Simulation summary

- Fe2Ga3 (P-3m1): r2SCAN E_f -0.10 eV/atom
- AlN3Sc2 (I4/mmm), +0.75% uniaxial strain along [001]: r2SCAN strain energy E_s 0.561 meV per atom, uniaxial stress (tension positive) 2.439 GPa
- 1T-vanadium(IV) telluride (P-3m1), -4.5% biaxial strain in the (0001) plane: HSE06+D3(BJ) net magnetic moment μ 0.55 μB per atom
- B2CoNi (Amm2): r2SCAN length of lattice vector a 2.970 Å, length of lattice vector b 2.897 Å, cell length c 7.206 Å, volumetric mass density 7.457 g/cc, average distance from each atom to its closest neighbor 1.929 Å
- Rh2PtInB (P4/mmm): PBEsol elastic constant C44 48.54 GPa, intraband plasma frequency ω_p (isotropic average) 1.584 eV, ab-plane unscreened plasma frequency 1.684 eV, intraband plasma frequency ω_p (E ∥ c) 1.364 eV, ρ × λ (directional average) 71.73 10⁻¹⁶ Ω m², ab-plane ρ × λ 63.47 10⁻¹⁶ Ω m²
- SrSc3Zn2 (P4/mmm): PBEsol bulk elastic modulus 48 GPa
- PbS2 (Pnnm): rSCAN V/N 28.0 A^3/atom
- ditantalum silicide (Ta2Si) (P-3m1): PBEsol DOS within ~0.4 eV of E_F 0.452 states/eV per atom, ω_max(Γ) of the simulation cell 425.0 1/cm
- tetragonal bismuth(III) oxyiodide (P4/nmm): HSE06+D3(BJ) calculated E_g 2.35 eV; vs expt.: band gap = 1.7 eV (powder, diffuse-reflectance absorption edge)
- Cu2In2S2Se3Zn (Cm): LDA V/N 21.9 A^3/atom
- BiBr6CdCs (P312): SOGGA lowest optical-branch frequency at the BZ center (negative for an imaginary mode) 21.76 1/cm, relative permittivity ε_r (electronic contribution, averaged over directions) 3.496, long-wavelength refractive index n_∞ averaged over polarisation directions 1.870, Δn (n_e − n_o) -0.214
- GaInS2 (P21/m), +2.4% biaxial strain in the (010) plane, other dimensions held: HSE06 lowest optical-branch frequency at the BZ center (negative for an imaginary mode) 36.59 1/cm